Computed values

Within PBE, PbS$_{6}$SnTi$_{2}$ (P4/mmm) is found to have a mean atomic volume of 21.6 A^3/atom.
AlAs$_{2}$B$_{3}$N$_{2}$ (P3m1) was studied in LDA, where its mean atomic volume equals 12.3 A^3/atom.
Within PBEsol, Ag$_{4}$NiPdSn$_{2}$ (Pm) (-1% biaxial strain parallel to (001)) is found to have a lattice constant a of 4.991 Å, a unit-cell edge length b of 4.538 Å, a cell length c of 5.842 Å, a density ρ of 10.47 g/cm^3, a mean NN distance of 2.768 Å and a min. Sn–1NN distance of 2.745 Å.
Within PBE, C$_{3}$Nb$_{4}$Ta$_{2}$ (P$\bar{3}$m1) (-0.75% [1$\bar{1}$00] uniaxial strain) is found to have an elastic strain energy of 0.832 meV atom⁻¹ and a uniaxial stress (tension positive) of -2.385 GPa.
Within PBE+D3(BJ), B$_{5}$N$_{6}$Sc (R32) is found to have a computed minimum vertical band gap of 2.423 eV.
Within PBE+U, CuInO (C2/c) (external pressure of 8 GPa) is found to have an electronic density of states near the Fermi level (within about 0.4 eV) of 0.171 states/eV per atom.
Within r2SCAN, a free-standing 2D crystal of CrFO is found to have a magnetic moment per atom of 1.00 μ_B/atom.
Within PBE, O$_{6}$SnSr$_{2}$Zr (Pmm2) is found to have an electron effective mass m* of 0.31 m0.
antiperovskite CFe$_{3}$Zn (+0.8% biaxial strain parallel to (001)) was studied in LDA, where its magnetic moment per atom equals 0.82 μ_B/atom.
Within PBE, RuRh3 (P63/mmc) is found to have a density ρ of 12.16 g/cm^3, a mean NN distance of 2.683 Å, a lattice constant a of 5.446 Å, a cell length c of 4.356 Å and an average nearest-neighbor distance at the 12-coordinate Ru site of 2.703 Å.
Within PBE, a free-standing 2D crystal of MoS$_{2}$ is found to have an ionisation energy of 5.92 eV.
MoS$_{4}$Se$_{4}$W$_{3}$ (Pm) (-1.5% [010] uniaxial strain) was studied in LDA, where its computed minimum vertical band gap equals 1.107 eV.
When CaSi2 (P-3m1) is measured, the volume is 22.25 Å³/atom (diffraction). Within PBE, EuGe2-type CaSi$_{2}$ (P$\bar{3}$m1) is found to have a mean atomic volume of 21.6 A^3/atom.
Within PET-MAD-S 1.6 (machine-learned potential), MoSe$_{5}$V (I4mm) (remark: without LO-TO splitting) is found to have a highest-frequency Γ mode without LO–TO splitting of 287 1/cm.
Ag$_{3}$InSnZn$_{3}$ (Pm) was studied in PBE, where its electronic density of states near the Fermi level (within about 0.2 eV) equals 0.336 states/eV per atom.
Cu$_{2}$GaS$_{4}$Y (I$\bar{4}$) was studied in LDA, where its mean atomic volume equals 19.7 A^3/atom.